formula, symmetry, system, method, result, experimental value
tetragonal NbFeZn2, P4/mmm, "(110) slab, 5.8 Å slab", DFT-PBEsol, work function φ 4.28 eV, -
tetragonal Pb2SSe, P4mm, "(110) slab, 9.2 Å slab", HSE06@PBE, calculated band gap 1.41 eV, "bulk PbS0.5Se0.5 (alloy, Fm-3m): band gap = 0.33 eV (300 K)"
CoPt, -, "(11-20) surface slab, roughly 8 Å in thickness, a {110} face of the cubic parent, outermost cobalt substituted with iridium", DFT-PBEsol, work function φ 5.26 eV, -
orthorhombic HfSi2C3, Cmc2_1, "(110) slab, 5.0 Å slab", DFT-PBEsol, surface energy 2.16 J/m^2, -
orthorhombic ZrTiNbN3, Imm2, -, PET-MAD-S 1.6 (machine-learned potential), enthalpy of formation -1.67 eV atom⁻¹, -
rhombohedral CdSnPAs, R3m, -, DFT-PBEsol, a 4.247 Å; c lattice constant 20.61 Å; volumetric mass density 5.215 g/cc; mean nearest-neighbour distance 2.567 Å; shortest interatomic contact 2.556 Å, -
monoclinic Ge5S2Te3, Cm, -, PET-MAD-S 1.6 (machine-learned potential), compression modulus 29 GPa, -
tetragonal YInN2, P4/mmm, -, DFT-PBEsol, atomic volume 13.6 Å^3/atom, -